DFT results

## orthorhombic GaLaO3 (space group Imma)
PBE results
density: 7.019 g/cm³
mean distance to the nearest neighbour: 2.079 Å
lattice constant a: 5.535 Å
lattice constant b: 7.849 Å
lattice constant c: 5.589 Å
shortest distance from Ga to another atom: 1.999 Å
measured: GaLaO3 (perovskite, Pnma): density = 7.208 g/cm³ (from unit-cell volume)

## tetragonal SnZn4SiO8 (space group I-4)
r2SCAN results
density: 5.133 g/cm³
mean distance to the nearest neighbour: 1.836 Å
lattice constant a: 7.158 Å
lattice constant c: 6.773 Å
mean distance from the Sn site to its 4 nearest neighbours: 1.942 Å

## MoWS2Se2 (space group P-6m2)
PBE+D3(BJ) results
density: 7.521 g/cm³
mean distance to the nearest neighbour: 2.469 Å
lattice constant a: 3.213 Å
lattice constant c: 12.40 Å
mean distance from the W site to its 6 nearest neighbours: 2.523 Å

## orthorhombic PbCrO4 (space group Cmmm)
PBEsol results
density: 7.633 g/cm³
mean distance to the nearest neighbour: 1.948 Å
lattice constant a: 6.676 Å
lattice constant b: 6.721 Å
lattice constant c: 3.134 Å
mean distance from the Pb site to its 6 nearest neighbours: 2.160 Å
measured: PbCrO4 (crocoite, P21/c): density = 5.99 g/cm³ (mean value for natural mineral)

## cubic Al4YPr (space group F-43m), (001) in-plane biaxial strain of +1%
PBE results
density: 4.401 g/cm³
mean distance to the nearest neighbour: 2.974 Å
shortest distance from Al to its first shell of neighbours: 2.816 Å
longest distance from Al to its first shell of neighbours: 2.847 Å
strain normal to the (001) plane: -0.424 %

## cubic Ag2S (space group Pn-3m)
PBE results
density: 5.111 g/cm³
measured: Ag2S (acanthite, P21/c): density = 7.3 g/cm³ (specific gravity)

## NbMoCSi (space group Pmm2)
PBEsol results
density: 7.142 g/cm³
mean distance to the nearest neighbour: 2.292 Å
lattice constant a: 2.836 Å
lattice constant b: 2.856 Å
lattice constant c: 6.572 Å
mean distance from the Mo site to its 4 nearest neighbours: 2.167 Å

## LiCuCl2 (space group P4/mmm)
PBEsol results
density: 3.702 g/cm³
mean distance to the nearest neighbour: 2.737 Å
lattice constant a: 3.157 Å
lattice constant c: 6.362 Å
mean distance from the Cu site to its 8 nearest neighbours: 2.732 Å

## cubic FeScTe3 (space group Pm-3m)
PBE results
density: 5.994 g/cm³
mean distance to the nearest neighbour: 2.770 Å
lattice constant a: 5.117 Å
mean distance from the Sc site to its 12 nearest neighbours: 3.618 Å

## tetragonal SnK2Cl6
r2SCAN results
density: 2.711 g/cm³
mean distance to the nearest neighbour: 2.631 Å
lattice constant a: 6.972 Å
lattice constant c: 10.32 Å
shortest distance from Sn to another atom: 2.442 Å
measured: a = 7.058, c = 9.978 Å (diffraction); SnK2Cl6 (cubic I1_1, Fm-3m): density = 2.7 g/cm³

## RuWMo2 (space group Fm-3m)
PBE results
density: 12.76 g/cm³
mean distance to the nearest neighbour: 2.721 Å
lattice constant a: 6.285 Å
mean distance from the Ru site to its 8 nearest neighbours: 2.721 Å

## Sc5AlN6 (space group P-6m2)
PBEsol results
density: 3.661 g/cm³
mean distance to the nearest neighbour: 2.099 Å
lattice constant a: 3.653 Å
lattice constant c: 13.18 Å
mean distance from the Sc site to its 4 nearest neighbours: 2.129 Å

## CaF2 (space group Fm-3m), +1.2% biaxial strain in the (001) plane
PBEsol results
density: 3.204 g/cm³
mean distance to the nearest neighbour: 2.360 Å
shortest distance from Ca to its first shell of neighbours: 2.360 Å
longest distance from Ca to its first shell of neighbours: 2.360 Å
strain normal to the (001) plane: -0.653 %
measured: unstrained CaF2 (CaF2 type, Fm-3m): density = 3.18 g/cm³

## CaOsO2S (space group P4/mmm)
PBE results
density: 6.223 g/cm³
mean distance to the nearest neighbour: 2.229 Å
lattice constant a: 3.847 Å
lattice constant c: 5.309 Å
mean distance from the Os site to its 4 nearest neighbours: 1.923 Å

## orthorhombic Pb5Cd3O8 (space group Imm2)
PBE+D3(BJ) results
density: 8.177 g/cm³
mean distance to the nearest neighbour: 2.273 Å
lattice constant a: 5.908 Å
lattice constant b: 5.955 Å
lattice constant c: 17.33 Å
mean distance from the Pb site to its 4 nearest neighbours: 2.362 Å

## cubic GaSc (space group Pm-3m)
PBE results
density: 5.026 g/cm³
mean distance to the nearest neighbour: 2.909 Å
lattice constant a: 3.359 Å
mean distance from the Ga site to its 8 nearest neighbours: 2.909 Å